Calculated properties

1. γ-trititanium pentoxide, -3.6% uniaxial strain along [100]: r²SCAN-L electronic density of states near the Fermi level (within about 0.4 eV) 0.689 states/eV per atom
2. CH₃Br (P2₁/c): PBEsol+D3(BJ) calculated band gap 4.25 eV
3. Sr3Al2O6 (I4/mmm): DFT-r2SCAN CBM effective mass 0.61 m0
4. arsenic trisulfide (As₂S₃) (Pnma), on the lattice of As2Se3: HSE06+D3(BJ) calculated minimum direct band gap 1.676 eV; vs experimental value: unstrained As2S3 (phase not stated): smallest direct gap = 2.9 eV (single crystal, optical absorption and reflectivity)
5. CrFe3 (Pm-3m): DFT-PBEsol (remark: doubtful) E_form 0.00 eV atom⁻¹
6. ordered Ba₀.₅Sr₀.₅Ga (P1̄), P-1 order with 67% unlike pairs: DFT-PBEsol (remark: doubtful: the cells may differ in a second way, such as a distortion that only some of them made, so their differences needn't come from the stated change) electronic density of states near the Fermi level (within about 0.4 eV) 0.778 states/eV per atom, ΔE relative to the Cmcm configuration -2.176 meV/atom
7. Rh₂Pt₂Cu₃ (C2/m): HSEsol electronic density of states near the Fermi level (within about 0.2 eV) 0.622 states/eV per atom
8. ZrPd₅Ga (P4/mmm): PET-OMat-S (machine-learned potential) lowest zone-center optical phonon frequency (negative if imaginary) 101.3 cm⁻¹
9. Pt₃Al (Pm3̄m), -2% biaxial strain in the (111) plane: DFT-HSE06 electronic density of states near the Fermi level (within about 0.2 eV) 0.474 states/eV per atom, Fermi-surface average of v_F 5.484 10⁵ m/s
10. PbSr₄O₅ (C2/m): DFT-r2SCAN E_form -2.64 eV atom⁻¹
11. PtCu₁₅ (P6̄m2): DFT-r2SCAN V/N 11.8 Å^3/atom
12. HgCN2 (P21/c): r²SCAN+rVV10 strong-absorption onset (α = 10 μm⁻¹) 3.210 eV, reflectivity R(λ = 589 nm) 16.76 %, refractive index n (λ = 589 nm) 2.386, extinction coefficient k at 589 nm 0.000, refractive index n (λ = 193 nm) 2.117, extinction coefficient k at 193 nm 1.189
13. Sc₂CuAlO₅ (P3m1): TPSSh calculated minimum direct band gap 0.883 eV
14. Bi₃As₅Te₆ (Pm), -1% biaxial strain in the (001) plane: DFT-r2SCAN unit-cell parameter a 7.150 Å, length of lattice vector b 4.142 Å, length of lattice vector c 14.58 Å, mass density 6.918 g cm⁻³, average distance from each atom to its closest neighbor 2.772 Å, smallest first-neighbour distance of bismuth 2.776 Å
15. La₂Ni₄RhB₄ (Fmmm): MACE-MPA-0 (machine-learned potential) (remark: doubtful: it relaxed to a cell whose proportions differ from the given one's by over 8%) V/N 13.0 Å^3/atom
16. La3MnAlS7 (P63), spins ferromagnetic: LDA+U maximum atom-resolved spin moment 4.430 μ_B
17. BaEuCu2Se2F2 (P4mm): DFT-r2SCAN net spin moment 0.87 μ_B/atom
18. CuNbO₃ (P2₁/c), -2% biaxial strain in the (001) plane: DFT-HSE06 calculated minimum direct band gap 1.986 eV, median optical transition energy 6.355 eV; vs experimental value: unstrained CuNbO3 (C2/m): smallest direct gap = 2.09 eV (powder, diffuse reflectance)
19. Rh3Cu2 (R-3m): PET-OMAD-S (machine-learned potential) (remark: without LO-TO splitting) ω_max(Γ) 251 cm⁻¹
20. ZrFePt₄ (F4̄3m): EAM (force field) V/N 15.8 Å^3/atom
21. Mg4Se3S (P-43m): DFT-r2SCAN Voigt–Reuss–Hill shear modulus 18.41 GPa, Hill-averaged Young's modulus 49.43 GPa, c11 65.98 GPa, c12 45.41 GPa, c44 27.18 GPa
22. Hf₅AlRh₄ (P4/mmm), at 6 GPa: DFT-r2SCAN ΔV/V -3.357 %
23. iron monostannide (FeSn) (C2/m), no spin: DFT-r2SCAN (remark: doubtful: it includes the strain energy of another functional's geometry) relative energy vs. the run started from ferromagnetic order 667.1 meV per Fe atom
24. In₃PAsSb (Pm), -2.4% uniaxial strain along [100]: DFT-r2SCAN strong-absorption onset (α = 10 μm⁻¹) 1.757 eV, reflectivity R(λ = 589 nm) 38.28 %, refractive index n (λ = 589 nm) 3.986, refractive index n (λ = 193 nm) 1.066, extinction coefficient k at 193 nm 2.354
25. Al₇P₂As₃N₂ (R3m): DFT-r2SCAN mass density 3.254 g cm⁻³, average distance from each atom to its closest neighbor 2.200 Å, unit-cell parameter a 3.722 Å, length of lattice vector c 64.25 Å, average distance from the N site to its 4 nearest neighbors 2.124 Å
26. CaNi₅AlGa (Cmcm): DFT-PBEsol E_form -0.24 eV atom⁻¹
27. SnGe3Se3Te (Amm2), -1% biaxial strain in the (100) plane: DFT-PBEsol reflectivity R(λ = 589 nm) 71.53 %, refractive index n (λ = 589 nm) 4.137, extinction coefficient k at 589 nm 5.633, refractive index n (λ = 193 nm) 1.361, extinction coefficient k at 193 nm 1.982
28. V₂CoIrSi₂ (P4̄m2), +1% uniaxial strain along [110]: DFT-PBEsol strain energy E_s 0.861 meV/atom, uniaxial stress (+ tensile, − compressive) 1.975 GPa
29. MoNi₄Pd₂Zn (P4̄m2): DFT-r2SCAN electronic density of states near the Fermi level (within about 0.2 eV) 0.429 states/eV per atom
30. CdZn₅S₆ (R3), +4.5% uniaxial strain along [11-20], other dimensions held: DFT-HSE06 calculated band gap 2.85 eV
31. Al4ZrTi2O12 (R-3), -1.5% uniaxial strain along [11-20]: DFT-r2SCAN mean transverse normal strain 0.459 %
32. NaMnPO5 (P-1), +4.5% shear strain between [001] and [010]: PBEsol+U net spin moment 0.00 μ_B/atom